Calculated properties

- Y3GaO6 in Cmc21, #36: r2SCAN0 computed bandgap 6.65 eV; vs measured: band gap 5.49 eV (powder, UV-visible absorption)
- CuFe2V3O12 in P-1, #2: r2SCAN+U bulk modulus K 102 GPa
- Sc3NiAl3Ge2 in P-62m, #189: r2SCAN ρ 4.60 g/cc, E_compound − E_competing phases -37 meV per atom, energy of cohesion 4.71 eV per atom, D(E_F) 0.44 per eV per atom
- KBaCoF6 in F-43m, #216: r2SCAN+U magnetization M 0.00 μ_B/atom
- Sr2La2Cr3SbO12 in C2/m, #12: r2SCAN (remark: the magnetic order is undecided) maximum local magnetic moment 2.34 Bohr magnetons, J_s 0.15 T, energy gain of the FM state over the most stable alternative spin configuration -68 meV per magnetic atom
- IrCu2Al7 in P4/mnc, #128: r2SCAN magnetization M 0.00 μ_B/atom
- Rh2In5 in P63/mmc, #194: rev-vdW-DF2 average volume per atom 20.0 Å³/atom
- Sr2Pd3Bi5 (1 1 0) surface in Ibam, #72: r2SCAN+rVV10 surface energy γ 0.61 J m-2
- YAlS3 in Pnma, #62: r2SCAN bulk modulus K 74 GPa
- NaAu4In2 (1 1 2) surface in I4/mmm, #139: r2SCAN surface energy γ 0.52 J m-2
- Tb2H4Se in R-3m, #166: DD-r2SCANH (remark: 4f levels left out) excess of the smallest direct bandgap over the fundamental bandgap at the DD-r2SCANH level 0.25 eV
- La3ZnO (1 3 0) surface in Cmcm, #63: r2SCAN work function Φ 2.66 eV